HSE06@PBE predicts that a neutral vacancy on the Cl sublattice (V_Cl) (site 2 of 4) in monoclinic potassium chloroaurate (P2₁/c) (24-atom supercell) has a calculated maximum gap around the Fermi energy of 2.310 eV.
DFT (PBE) gives trigonal yttrium aluminum nitride YAl₃N₄ (P3m1) a calculated electronic band gap of 2.31 eV.
DFT (PBE) predicts that a neutral O interstitial in K2TaNbO6 (P4/mmm) (30-atom cell, from the pure elements) (remark: doubtful: it includes the strain energy of another functional's geometry) has an E_f of 4.91 eV.
r2SCAN+D3(BJ) gives a neutral vacancy on the Ga sublattice (V_Ga) (site 6 of 6) in trigonal Ga₆N₅As (P3m1) (supercell size: 36 atoms, reference: pure elements) (remark: doubtful: it includes the strain energy of another functional's geometry) an E_f of -1.91 eV.
DFT (PBE) gives the (100) face of MoPt2-type VNi₂ (d_slab = 5.0 Å) (remark: doubtful: it includes the strain energy of another functional's geometry) a surface formation energy of 2.91 J m-2.
revPBE gives cubic ordered Al₀.₂₅Ga₀.₇₅P (P4̄3m) (remark: doubtful: it includes the strain energy of another functional's geometry) a ΔE_f of -0.48 eV per atom.
rev-vdW-DF2 gives Sb incorporated on the Bi sublattice (Sb_Bi) in cubic sodium bismuth selenide Na₃BiSe₄ (I4̄3m) (1 out of 4) a calculated maximum gap around the Fermi energy of 1.187 eV and a calculated HOMO-LUMO gap of 0.186 eV.
DFT (PBEsol) predicts that the (112̄0) face of trigonal Ga₂BSbAs₂ (P3m1) (d_slab = 7.8 Å) has an ionization energy of 4.89 eV.
DFT (PBE) predicts that the (112̄0) face of trigonal ordered AlP₀.₅As₀.₅ (P3m1) (d_slab = 9.9 Å) has an average nearest-neighbor distance of 2.383 Å, a film thickness (nucleus to nucleus) of 8.514 Å and a minimum distance between any two atoms of 2.317 Å.
DFT-LDA gives In incorporated on the Li sublattice (In_Li) in cubic LiMg₂Ga intermetallic (Fm3̄m) (1 out of 8) a lattice constant a of 6.577 Å, a mean dopant–neighbour distance over the 8 closest atoms of 2.885 Å and a volume change per atom of 2.205 %.
DFT (PBEsol) predicts that LiH (Fm-3m) (remark: doubtful) has a lattice constant a of 3.981 Å. Measurements on it find a = 4.069 Å (rock-salt, single crystal, 298 K, deuteride, 7LiD isotopic composition, x-ray diffraction).
DFT (PBEsol) gives a (0001) film of Fe3Ni2 (about 8 Å thick ({111} on the underlying cubic axes), with Mo for the outermost Fe) (remark: doubtful) a calculated electronic band gap of 0.00 eV.
DFT (PBEsol) predicts that the (110) face of tetragonal TiMoCoAu intermetallic (P4mm) (d_slab = 6.7 Å) has an E_vac − E_F of 4.63 eV.
r2SCAN meta-GGA predicts that the (001) surface of rock-salt ZrN (Fm-3m) (9.1 Å film) has a surface formation energy of 1.62 J m-2.
HSE06 hybrid DFT predicts that Ag incorporated on the Cd sublattice (Ag_Cd) (site 1 of 2) in monoclinic magnesium cadmium zinc oxide MgCdZnO₃ (Cm) (16.7% Ag doping) has a calculated HOMO-LUMO gap of 1.247 eV, a total spin magnetic moment of the cell of 1 Bohr magnetons and a maximum local spin moment of 0.372 Bohr magnetons.
rev-vdW-DF2 gives Ni2SbTe2 (P63/mmc) an electronic density of states near the Fermi level (within about 0.2 eV) of 0.513 states/eV per atom.
MACE-MPA-0 (machine-learned potential) predicts that Ge incorporated on the B sublattice (Ge_B) in rhombohedral CsBe₂BO₃F₂ (R32) (1 out of 4) has an energy of substitution of 4.51 eV.
DFT (PBE) predicts that alpha-quartz silicon(IV) oxide (P3₁21) has a calculated E_g (direct) of 6.141 eV. Experiment gives SiO2 (P42/mnm) an optical gap of 8.75 eV (single crystal, 290 K, optical absorption threshold).
HSE06@PBE predicts that an atomically thin sheet of CdI2-type magnesium diiodide (thickness of 3 layers) has a calculated electronic band gap of 4.56 eV.
DFT (PBE) predicts that the (100) face of tetragonal ordered AlP₀.₈As₀.₂ (I4̄) (d_slab = 17.6 Å) has an ionization energy of 5.14 eV.
HSE06@PBE predicts that a neutral Ta-on-Li antisite (Ta_Li) in LiNbO3-type lithium metatantalate (40-atom supercell) has a calculated maximum gap around the Fermi energy of 3.672 eV, a calculated HOMO-LUMO gap of 0.903 eV, a total spin magnetic moment of the cell of 2 Bohr magnetons and a maximum local spin moment of 0.687 Bohr magnetons. Measurements on undoped LiTaO3 (R3c) find a band gap of 4.7 eV.
MACE-MPA-0 (machine-learned potential) predicts that S incorporated on the N sublattice (S_N) (5-fold site) in tetragonal tantalum nitride Ta₄N₅ (I4/m) (1 out of 20) has an energy of substitution of 1.49 eV.
r2SCAN meta-GGA predicts that the (112̄0) face of rhombohedral yttrium monoaluminate (R3̄c) (d_slab = 10.5 Å) (remark: doubtful: it includes the strain energy of another functional's geometry) has a surface formation energy of 1.52 J m-2.
DFT (PBEsol) predicts that neutral interstitial O (Oᵢ) in hcp osmium (36-atom supercell) has a greatest distance moved by any host atom of 0.370 Å.
DFT (PBE) predicts that the (11-20) surface of ZnGeN2 (R3m) (4.8 Å film) has a surface formation energy of 1.23 J m-2.
DFT (PBEsol) predicts that orthorhombic barium strontium hafnium oxide BaSrHf₂O₆ (Amm2) has a Debye temperature from elastic constants of 473.1 K.
DFT-LDA predicts that an atomically thin sheet of monoclinic vanadium tin sulfide VSnS₄ (C2/m) (1 ML) has an electronic density of states near the Fermi level (within about 0.2 eV) of 0.436 states/eV per atom, a spin polarisation near the Fermi level of 47.04 % and a maximum local spin moment of 0.820 Bohr magnetons.
HSE06+D3(BJ) predicts that O incorporated on the Cl sublattice (O_Cl) in tetragonal ordered CsCl₀.₅Br₀.₅ (P4/mmm) (1 out of 8) (remark: doubtful) has a calculated maximum gap around the Fermi energy of 3.594 eV.
DFT (PBEsol) gives rhombohedral TiTaCN (R3m) a lattice constant a of 3.066 Å, a lattice constant c of 15.08 Å, a mass per unit volume of 10.34 g cm⁻³, an average nearest-neighbor distance of 2.150 Å and a minimum distance between any two atoms of 2.119 Å.
GFN1-xTB (tight binding) predicts that an atomically thin sheet of ordered W₀.₅Mo₀.₅Se₂ has an average in-plane Young's modulus Y_2D of 90.13 N/m.
r2SCAN meta-GGA gives Ga2Al2AsSb3 (Pm) a lattice constant a of 7.010 Å, a lattice parameter b of 4.255 Å, a lattice constant c of 7.363 Å and a lattice angle β of the conventional cell of 90.02 degrees.
HSE06+D3(BJ)-ATM gives ZnCd3O4 (P-43m) a calculated maximum gap around the Fermi energy of 1.202 eV and a calculated HOMO-LUMO gap of 1.202 eV. When ZnCd3O4 (alloy, Fm-3m) is measured, the optical gap is 2.8 eV.